When OsSbS (P2$_1$/c) is calculated with DFT-HSE06, the computed band gap is 1.9 eV. Experiment gives it a band gap of 1.2 eV (powder, 300 K, handbook value).
We ran DFT-r2SCAN on GdPdZn (P$\bar{6}$2m) (remark: the magnetic order is undecided) and found that its net magnetic moment is 0.0 μB per atom.